| crystal | space group | system | lab value | theory | atomic volume [Å^3/atom] |
|---|---|---|---|---|---|
| Y2ZnAlC | P4/mmm | - | - | PET-OMat-S (machine-learned potential) | 19 |
| TaNbCu3Al3 | P4mm | -3% biaxial strain in the (001) plane | - | PET-OMAD-S (machine-learned potential) | 14 |
| RbCu3TeSe | #156 | - | - | rSCAN | 29 |
| B20 cobalt monogermanide | - | - | - | r2SCAN | 12 |
| TiCu2Al | #194 | - | TiCu2Al (Fm-3m): volume = 13.66 Å³/atom (diffraction) | r²SCAN+D3(BJ)-ATM | 14 |
| CsRbSe | #216 | - | - | r2SCAN | 47 |
| Hg3ZnSe4 | R3m | +2% biaxial strain in the (11-20) plane | - | SG4 | 28 |
| rhombohedral perovskite potassium niobium oxide | - | (0001) in-plane biaxial strain of +1% | unstrained KNbO3 (P4mm): volume = 12.98 Å³/atom (diffraction) | r2SCAN | 13 |